Li2AuGe (F-43m) by PBEsol → magnetic moment 0.00 μB per atom
rock-salt ScSe (Fm-3m) by PBEsol → ρ(300 K) 42.9 uOhm cm
Mg₂CaSb₂ (P3̄m1) by r2SCAN → heat of formation -0.89 eV per atom
HfSe₂I₂ (C2/m) by derived from perturbation theory for the dielectric response (r2SCAN) → in-plane birefringence 0.115
Al₂Ti₅C₃ MAX phase by phonons alone in r2SCAN, at 300 K → electron MFP at 300 K from r²SCAN 12.4 nm
CeBiO₆I (Pca2₁) by r2SCAN+D4 → ρ_calc 7.45 g cm⁻³, formation energy ΔEcp relative to the most competing phases 15 meV atom⁻¹
Re2Pt2B (P63/mmc) by r2SCAN → average volume per atom 13.3 Å³/atom
AgBi(CO3)2 (R-3) by HSE06, on the structure from r2SCAN, of the electrons alone, at long wavelengths → HSE06-calculated refractive-index anisotropy Δn 0.289, HSE06 refractive index 1.878
PbThLaSb (R3m) by r2SCAN → ρ_calc 8.40 g cm⁻³, formation energy ΔEcp relative to the most competing phases 18 meV atom⁻¹, cohesive energy 4.80 eV per atom, density of states at the Fermi level 0.18 per eV per atom
Tc₂BaAs₂ (Amm2) by r2SCAN+rVV10 → average volume per atom 24.7 Å³/atom
Sc₂RbNTe₂ (P4/mmm) by r2SCAN, of the electrons alone, at long wavelengths → refractive index n 2.891, refractive index anisotropy (Δn) 0.629
2H-MoS₂ (P6₃/mmc) by r2SCAN+rVV10 (remark: without LO-TO splitting) → highest optical phonon frequency at Γ 474 cm-1 [measured: highest zone-centre phonon = 470 cm⁻¹ (300 K, infrared reflectivity)]
AlZr₅Sb₂ (I4/mcm) by r2SCAN+rVV10, from the Fermi surface → average plasma frequency 2.74 eV
BiSeI (Pnma) by G0W0@r2SCAN (with r2SCAN's spin-orbit coupling added) → calculated minimum direct band gap (G0W0+SOC) 1.62 eV, calculated direct QP gap minus fundamental QP gap (G_0W_0, SOC included) 0.01 eV
CaSrO₂ (R3̄m) by r2SCAN+rVV10 → binding energy of the indirect exciton with lattice screening 0.1138 eV, lowest exciton binding energy including phonon screening 0.1138 eV, radius of the lowest excitonic state with phonon screening 6.3 Å, relative reduction in the lowest exciton's binding energy due to phonon screening 69 %, phonon energy ħω below which 90% of the lattice screening arises 65 meV
Al₂Co₃Si₄ (P3̄m1) by r2SCAN → average volume per atom 13.2 Å³/atom